Within DFT (PBEsol), epsilon-Ti2N [P4_2/mnm, no. 136] (under biaxial strain of +2.4% in the (110) plane) is found to have a volume of 12 A^3/atom. Experimentally, unstrained Ti2N (P42/mnm) has a volume of 12.37 Å³/atom (diffraction).
CrPb [P2_1, no. 4] was studied in r2SCAN meta-GGA, where its volume equals 23 A^3/atom.
Zr6In2N [P4/mmm, no. 123] (-0.5% [110] uniaxial strain) was studied in DFT (PBEsol), where its volume equals 19 A^3/atom.
Within r2SCAN meta-GGA, AgAuIn3 [P2/m, no. 10] is found to have a mass density of 9.339 g/cm^3, an average nearest-neighbor distance of 2.842 angstrom, an a-axis lattice constant of 6.177 angstrom, a b of 4.605 angstrom, a c-axis lattice parameter of 8.125 angstrom and a ∠(a, c) of the conventional cell of 92.24 °.
Within r2SCAN meta-GGA, TiRh2Al5 [Cm, no. 8] is found to have a volume of 15 A^3/atom.
ScAgCd2 [Fm-3m, no. 225] was studied in DFT-LDA, where its K0 equals 112 GPa.
Zn3V2O8 [R-3m] (+1% biaxial strain in the (0001) plane) was studied in MACE-MPA-0 (machine-learned potential), where its strain energy Es equals 1.272 meV atom⁻¹ and its mean in-plane normal stress in the tension-positive convention equals 1.721 GPa.
Within MACE-MPA-0 (machine-learned potential), CoNi2Pd [P4/mmm] (-1% biaxial strain in the (001) plane) is found to have a strain energy Es of 2.044 meV atom⁻¹ and a mean in-plane normal stress in the tension-positive convention of -2.754 GPa.
Within optB88-vdW, Nb3TaVN5 [Cm] is found to have a calculated energy gap of 0.0 eV.
Within DFT (PBEsol), MnFe8Pd2Ni [Pmm2, no. 25] (-1.2% [001] uniaxial strain) (remark: doubtful) is found to have a calculated energy gap of 0.0 eV.
Within DFT (PBEsol), ordered Ge0.5Si0.5O2 [C222_1, no. 20] (under biaxial strain of +1% in the (010) plane) is found to have a static dielectric constant κ of 5.
MgRhF6 [R-3] was studied in mBEEF, where its maximum spin magnetic moment on a single atom equals 0.737 μB.
Within r2SCAN meta-GGA, Ni7Cu2 [C2/m, no. 12] is found to have a mean Ni-site bond distance (CN = 12) of 2.470 angstrom.
Nb4GaC2P [P-6m2, no. 187] was studied in rSCAN, where its near-Fermi-level density of states (DOS, window half-width ≈ 0.2 eV) equals 0.359 states/eV per atom.
Within DFT (PBEsol), UPt4Ag [F-43m, no. 216] is found to have a mass density of 18.22 g/cm^3, an average nearest-neighbor distance of 2.772 angstrom, an a-axis lattice constant of 7.432 angstrom and a mean Ag-site bond distance (CN = 16) of 3.115 angstrom.
Na3TeF [Pm-3m, no. 221] (under biaxial strain of +0.5% in the (001) plane) was studied in HSE06 hybrid DFT, where its calculated lowest direct bandgap equals 3.335 eV, its strain energy Es equals 0.192 meV atom⁻¹ and its mean in-plane normal stress in the tension-positive convention equals 0.333 GPa.
Rb4Te3Se [Pm] (-3% biaxial strain in the (001) plane) was studied in HSE06 hybrid DFT, where its largest Rb–ligand distance in the first coordination shell equals 4.022 angstrom and its strain perpendicular to the (001) plane equals 2.195 %.
ScSb [Pm-3m] was studied in HSEsol, where its calculated energy gap equals 0.0 eV.
Mg4IrPtAl2 [P-6m2, no. 187] was studied in WC+SOC, where its near-Fermi-level density of states (DOS, window half-width ≈ 0.2 eV) equals 0.429 states/eV per atom.
Within r2SCAN meta-GGA, LuTe [P-6m2, no. 187] is found to have a near-Fermi-level density of states (DOS, window half-width ≈ 0.2 eV) of 0.978 states/eV per atom and a ⟨vF⟩ of 3.847 10⁵ m/s.
SiMnSe4 [C2/m, no. 12] was studied in rVV10, where its formation energy from the elements equals -0.3 eV per atom.
Al3Se3S [R-3m, no. 166] was studied in DFT (PBEsol), where its K0 equals 72 GPa.
Ti2ZrMoS8 [P2/m] (on the lattice of Ti2ZrMoSe8) was studied in mBEEF, where its near-Fermi-level density of states (DOS, window half-width ≈ 0.4 eV) equals 0.226 states/eV per atom, its spin polarization around the Fermi energy equals 89.11 % and its maximum spin magnetic moment on a single atom equals 1.809 μB.
Within v2-sregTM, Ti4N3 [I4/mmm, no. 139] (at p = 10 GPa) is found to have a near-Fermi-level density of states (DOS, window half-width ≈ 0.2 eV) of 0.526 states/eV per atom.
Within TM, BaPdSn2 [Cmcm] (remark: doubtful: it includes the strain energy of another functional's geometry) is found to have a formation energy from the elements of -0.8 eV per atom.
Within DFT (PBEsol), SrAl2S4 [I422] is found to have a G_VRH of 25.00 GPa, a polycrystalline Young's modulus (Hill) of 62.05 GPa, an elastic stiffness c11 of 61.60 GPa, an elastic stiffness c12 of 22.22 GPa and an elastic stiffness c13 of 20.07 GPa.
Within SevenNet-l3i5 (machine-learned potential), Ag4AlGa3Te8 [C2] is found to have a G_VRH of 13.03 GPa, a polycrystalline Young's modulus (Hill) of 35.18 GPa, a Voigt-Reuss-Hill Poisson ratio ν_VRH of 0.350, a longitudinal wave velocity of the polycrystalline aggregate of 3.198 km/s, a S-wave velocity of the polycrystalline material of 1.535 km/s and an elastic Debye temperature θD of 162.4 K.
Within r2SCAN+D3(BJ), TaTiSe4 [P2/m] is found to have a near-Fermi-level density of states (DOS, window half-width ≈ 0.2 eV) of 0.427 states/eV per atom.
Within DFT (PBEsol), V3WSi2C6 [P3m1, no. 156] is found to have a near-Fermi-level density of states (DOS, window half-width ≈ 0.4 eV) of 0.531 states/eV per atom.
Cr2Pd2AgAu3 [Fmmm, no. 69] was studied in BEEF-vdW, where its volume equals 17 A^3/atom.
La2AgSb2O [C2/m, no. 12] was studied in SevenNet-0 (machine-learned potential), where its K0 equals 51 GPa.
Within LDA+U, OsO4 [I-42m, no. 121] is found to have a G_VRH of 13.96 GPa, a polycrystalline Young's modulus (Hill) of 34.88 GPa, an elastic stiffness c11 of 40.76 GPa, an elastic stiffness c12 of 6.01 GPa and an elastic stiffness c13 of 18.51 GPa.